DFT results

When C9H8N2O (space group P-1) is calculated with r²SCAN+rVV10, the volume is 9.0 Å³ per atom. Measurements on it find a volume of 9.43 Å³/atom (293 K, diffraction).
When Rb2KUTe4 (space group P2/m) is calculated with r²SCAN+rVV10, the sizes of spin moments (with spin-orbit coupling, U) is 1.55 μB.
We ran DFT-r2SCAN on Pd8Si2Te (space group C2/m, #12) and found that its electrons per atom (filled shells, Te 5p) is 4.0 and its band centre from the Fermi level (filled shells, Te 5p) is -4.82 eV.
We ran r²SCAN shifted to the HSE06 gap on MgGaAlO4 (space group P4122) and found that its refractive index at long wavelengths is 1.74, its electronic permittivity is 3.03, its refractive index at 589 nm is 1.76, its birefringence at long wavelengths is 0.000, its birefringence at 589 nm is 0.000 and its Abbe number is 62.